Simulation summary

We ran DFT-LDA on TiS (P6_3/mmc) (uniaxially strained by -3.6% along [1-100]) and found that its calculated band gap is 0.0 eV.
When BaB2ZrS3O3 (P1) is calculated with r2SCAN+D3(BJ), the calculated band gap is 2.7 eV.
When KCoO2 (P4/nmm) (+2% (001) biaxial strain) is calculated with B3LYP (remark: not the ground state), the calculated band gap is 2.9 eV.
We ran hybrid DFT (HSE06) on InAl5P3Sb3 (P3m1) and found that its calculated band gap is 0.3 eV.
When NbP2 (C2/m) is calculated with PBEsol+DMFT, the calculated band gap is 0.0 eV.
When B2 PdAl (-1.2% (001) biaxial strain) is calculated with HISS, the calculated band gap is 0.0 eV.
We ran hybrid DFT (HSE06) on BeCdSn2As4 (I-42m) and found that its calculated band gap is 0.6 eV.
We ran HSEsol on MgCdZnS3 (P3m1) ((0001) plane strained biaxially by -3.6%, remaining dimensions unchanged) and found that its calculated band gap is 2.8 eV.
We ran DD-RSH-CAM on InSbSSe2 (P3m1) (shear strain of +4.5% between the [11-20] and [1-100] directions) and found that its calculated band gap is 0.8 eV.
We ran MN12-SX on Ba2LaTaO6 (C2/m) (-3% (001) biaxial strain) and found that its calculated band gap is 5.0 eV.
When Ba2SSe (R-3m) is calculated with hybrid DFT (HSE06), the calculated band gap is 3.0 eV.
We ran DFT (PBEsol) on SnGe2 (I4_1/amd) and found that its calculated band gap is 0.0 eV.
When TaRuAs (F-43m) (+1.5% biaxial strain in the (111) plane) is calculated with GW (G0W0 from r2SCAN), the calculated band gap is 0.8 eV.
When 4H-SnS2 (shear strain of +3.6% between the [0001] and [1-100] directions) is calculated with B3LYP, the calculated band gap is 2.7 eV. In the lab, unstrained SnS2 (4-layer polytype, P63mc) shows a band gap of 2.22 eV (optical absorption).
When rhombohedral BiFeO3 (R3c) (-1.5% uniaxial strain along [0001]) is calculated with PBEsol+DMFT, the calculated band gap is 2.9 eV.
We ran MS-B86bl on Ti2WPt (Fm-3m) (lattice fixed to that of Ti2WCu) and found that its calculated band gap is 0.0 eV.
We ran HSE12 on BaCuSi (P-6m2) and found that its calculated band gap is 0.0 eV.
When Sb2Se2Te (R-3m) (uniaxially strained by -1% along [11-20]) is calculated with r2SCAN+D3(BJ), the calculated band gap is 0.5 eV.
We ran hybrid DFT (HSE06) on Cu3Au-type CrPt3 (+2.25% (110) biaxial strain) and found that its calculated band gap is 0.0 eV.
We ran hybrid DFT (HSE06) on ZrIrLiAl (F-43m) (on the lattice of ZrIrCuAl) and found that its calculated band gap is 0.0 eV.
We ran revM06 on Ruddlesden–Popper Sr3Ti2O7 (I4/mmm) (+1.6% biaxial strain in the (001) plane, other dimensions held) and found that its calculated band gap is 5.4 eV. Measurements on unstrained Sr3Ti2O7 (I4/mmm) find a band gap of 3.22 eV (powder, photoelectrochemical photocurrent spectrum).
We ran r2SCAN+SOC on Ti2Si (P4/nmm) and found that its calculated band gap is 0.0 eV.
We ran hybrid DFT (HSE06) on KTl3Br4 (Pm-3m) and found that its calculated band gap is 2.8 eV.
We ran HISS on CsPbBiI6 (P312) and found that its calculated band gap is 3.6 eV.
We ran hybrid DFT (HSE06) on AuPd2Sn (I-4m2) and found that its calculated band gap is 0.0 eV.
We ran DD-r2SCANH on KTlPb2Br6 (R3) and found that its calculated band gap is 4.1 eV.
When zinc-blende GaN (uniaxially strained by +2.25% along [111]) is calculated with hybrid DFT (HSE06), the calculated band gap is 2.8 eV. In experiments on unstrained GaN (zincblende, F-43m), the band gap is 3.3 eV (0 K, direct).
We ran PBEsol+DMFT on Ti4Co2Al3Ga3 (I4/mmm) and found that its calculated band gap is 0.0 eV.
We ran HSE06+D3(BJ) on ZrSnS2Te2 (P3m1) (uniaxially strained by -0.75% along [11-20]) and found that its calculated band gap is 0.0 eV.
We ran TASK on Mg2CoAl3 (P6_3/mmc) and found that its calculated band gap is 0.0 eV.
When S (Cmcm) is calculated with B1WC, the calculated band gap is 2.2 eV. Experiment gives S (Fddd) a band gap of 2.6 eV (300 K).
We ran DSH+SOC on GeSeSO8 (Cm) and found that its calculated band gap is 7.8 eV.